We ran PET-OMat-S (machine-learned potential) on a sheet of W2SeTe3 (+0.75% uniaxial strain in its plane, at right angles to a shortest lattice vector) and found that its lowest optical phonon frequency at Γ (imaginary shown as negative) is 71.29 cm-1.
We ran DFT-PBE on a two-dimensional crystal of Si3C5 and found that its calculated VBM–CBM gap is 0.7 eV.
In experiments on unstrained SiC (R3m), the volume is 10.33 Å³/atom (diffraction). We ran DFT-PBE on 4H-SiC [P63mc] (-2.4% [0001] uniaxial strain) and found that its average volume per atom is 10 Å³ per atom.
In the lab, unstrained InSb (F-43m) shows a volume of 34.12 Å³/atom (diffraction). We ran optB88-vdW on InSb (+1% [001] uniaxial strain) and found that its average volume per atom is 37 Å³ per atom.
When TaNb5As6 [P-6m2] is calculated with DFT-PBEsol, the average DOS within approximately ±0.4 eV of the Fermi level is 0.263 states/eV per atom.
We ran DFT-PBEsol on MgO2 [R-3m] ([1-100], [0001] shear strain component = +1.8%) and found that its strain-induced change in total energy is 0.569 meV/atom and its shear stress component is 1.015 GPa.
When CdGeO3 [R-3c] (+2% biaxial (0001) strain at constant perpendicular cell length) is calculated with DFT-PBEsol, the CBM effective mass is 0.15 mₑ.
When TiSi [Cmmm] (under biaxial strain of -1.5% in the (001) plane) is calculated with DFT (LDA), the average DOS within approximately ±0.2 eV of the Fermi level is 0.533 states/eV per atom, the strain-induced change in total energy is 4.729 meV/atom and the mean biaxial stress (tension positive) is -3.505 GPa.
When Sn2AuAg5 [Amm2] (in the Cu5AuSn2 lattice) is calculated with PW91, the average DOS within approximately ±0.2 eV of the Fermi level is 0.217 states/eV per atom.
Experimentally, Au (Fm-3m) has a C44 of 41.5 GPa (single crystal). When Au [Fm-3m] is calculated with DFT-PBE, the elastic stiffness coefficient c44 is 27.22 GPa.
We ran PBEsol+D3(BJ) on ordered Hg0.25Zn0.75Se0.5Te0.5 [P3m1] (under biaxial strain of +1.5% in the (0001) plane) and found that its strain-induced change in total energy is 3.229 meV/atom and its mean biaxial stress (tension positive) is 1.211 GPa.
We ran PET-OMAD-S (machine-learned potential) on HfW3C2 [P63/mmc] (+1% biaxial strain in the (0001) plane) and found that its strain-induced change in total energy is 2.368 meV/atom and its mean biaxial stress (tension positive) is 2.902 GPa.
When Bi7Br3 [C2/m] is calculated with revPBE, the density of states at the Fermi level is 0.494 states/eV per atom.
When Rb4CrS4 [P-43m] is calculated with PET-OMat-S (machine-learned potential), the aggregate compressional wave velocity VP is 2.627 km s⁻¹, the transverse acoustic velocity vT in polycrystalline form is 1.430 km s⁻¹ and the θD from elastic constants is 147.5 K.
When CuNiCo2 [I4/mmm] is calculated with DFT-PBE, the lowest optical phonon frequency at Γ (imaginary shown as negative) is 181.0 cm-1.
When Ga2ZnS4 [Fd-3m] is calculated with DFT-PBEsol, the CBM effective mass is 0.44 mₑ.
When a sheet of W2Sn2STe7 is calculated with rev-vdW-DF2, the WF is 4.9 eV.
We ran GFN1-xTB (tight binding) on ordered GaP0.25As0.5Sb0.25 [R3m] (under biaxial strain of +1% in the (0001) plane) and found that its strain-induced change in total energy is 1.778 meV/atom and its mean biaxial stress (tension positive) is 1.144 GPa.
When InZnNiP [P3m1] is calculated with DFT-r2SCAN (remark: doubtful: it includes the strain energy of another functional's geometry), the formation energy is -0.1 eV/atom.
When Pt3TeSe5 [P3m1] (under biaxial strain of +4.5% in the (0001) plane) is calculated with PBE+D3(BJ), the lattice constant a is 3.995 Å, the c is 13.70 Å, the crystallographic density Dx is 9.715 g cm⁻³, the ⟨dNN⟩ is 2.596 Å, the minimum first-shell distance around Pt is 2.581 Å and the maximum first-shell Pt–neighbour separation r_max is 2.658 Å.
We ran rVV10 on AuInS [Pma2] (remark: doubtful) and found that its lattice constant a is 7.133 Å, its cell length b is 4.562 Å and its c is 10.18 Å.
When ordered Ba0.5Sr0.5HfO3 [Fm-3m] (-3.6% biaxial (001) strain at constant perpendicular cell length) is calculated with DFT-r2SCAN, the mean biaxial stress (tension positive) is -20.16 GPa.
Experimentally, unstrained Cd2BaP2 (P-3m1) has a band gap of 1.51 eV (extrapolated with Varshni's formula, for 0 K, by photoluminescence). When Cd2BaP2 [P-3m1] (-2.4% biaxial (0001) strain at constant perpendicular cell length) is calculated with HSE06@PBE, the calculated VBM–CBM gap is 1.5 eV.
As measured, MnS (F-43m) has a volume of 21.95 Å³/atom (diffraction). We ran DFT-PBE on MnS [R-3m] and found that its average volume per atom is 17 Å³ per atom.